Computed values

r2SCAN predicts that V [Im-3m] has a mean atomic volume of 13 Å^3/atom. Experimentally, it has a volume of 13.72 Å³/atom (diffraction).

r2SCAN predicts that Sr$_3$Zn$_2$In [Cmmm, orthorhombic] has a ρλ figure of merit along the worst transport axis of 17.8 ×10⁻¹⁶ Ω m².

r2SCAN gives SrMg4AgIn2 [R-3m] a mean Bader effective charge Q$_B$ of Sr of 1.27 e, a mean Bader effective charge Q$_B$ of Mg of 1.32 e, a mean Bader effective charge Q$_B$ of Ag of -2.09 e and a mean Bader effective charge Q$_B$ of In of -2.24 e.

r2SCAN+rVV10 predicts that Rb$_4$SiTe$_4$ [P4$_2$/nmc, tetragonal] has an effective mass of holes in the a–b plane of 4.0 mₑ and a c-axis hole mass m$_h$,c of 18 mₑ.

r2SCAN+rVV10 predicts that TlSbCl4 [P21/c] has a mean Bader effective charge Q$_B$ of Tl of 0.79 e, a mean Bader effective charge Q$_B$ of Sb of 1.69 e and a mean Bader effective charge Q$_B$ of Cl of -0.62 e.

r2SCAN predicts that Ba$_5$Ag$_2$Sn [I4/mcm, tetragonal] has a bulk elastic modulus of 20 GPa.

r2SCAN gives Ca$_2$Rh$_2$Tl$_3$ [C2/m, monoclinic] a plasma frequency ω$_p$ of 3.43 eV, an rms Fermi velocity ⟨v_F²⟩^(1/2) of 5.28 ×10⁵ m/s, a ρλ of 23.9 ×10⁻¹⁶ Ω m², a lowest Drude plasma frequency of 2.65 eV, a maximum plasma frequency of 4.14 eV and a ρ × λ (best axis) of 16.6 ×10⁻¹⁶ Ω m².

r2SCAN gives BiGaO$_3$ [R3c, rhombohedral] a Ga 4p electron count per atom (filled states) of 0.8, an occupied Ga 4p band center relative to the valence band maximum of -4.10 eV, an O 2p electron count per atom (filled states) of 5.0 and an occupied O 2p band center relative to the valence band maximum of -2.48 eV.